Simulation summary

Calculations on rutile VO2 (P4_2/mnm) (sheared by +1.5% between the [001] and [100] axes) with PBEsol+U yield a net magnetic moment μ of 0.33 μ_B/atom.
With OFR2, we obtain for ZnNiRhTa (I-4m2) (constrained to the TaRhPtZn lattice) a largest on-site spin moment of 0.000 Bohr magnetons.
Calculations on C12H36Cl12O6S6Tc3 (P-1) (under 3 GPa) with r²SCAN+rVV10 (remark: doubtful) yield an effective mass of electrons of 4.62 m_e.
With DFT-HSE06, we obtain for 6H-ZnS ([11-20] axis strained uniaxially by +3%) a volume of 20.1 Å³/atom. When unstrained ZnS (10-layer polytype, P63mc) is measured, the volume is 19.76 Å³/atom (diffraction).
With DFT-PBEsol, we obtain for Ni2Co3Ru3 (Immm) a longitudinal wave speed c_L in a polycrystal of 6.552 km/s, a shear sound speed (polycrystalline) of 3.651 km/s and a Debye temperature from elastic constants of 537.0 K.
With optB86b-vdW, we obtain for OsAl2B2 (P4/mbm) a density of states within about 0.2 eV of the Fermi energy of 0.248 states/eV per atom.
Calculations on InPS (C2/m) with r²SCAN+D3(BJ) yield a B_0 of 22 GPa.
Calculations on Hf2N2O (C2/m) with DFT-r2SCAN yield a shortest center-to-vertex distance in the Hf coordination polyhedron of 2.044 angstrom and a maximum distance from Hf to its first-shell neighbors of 2.410 angstrom.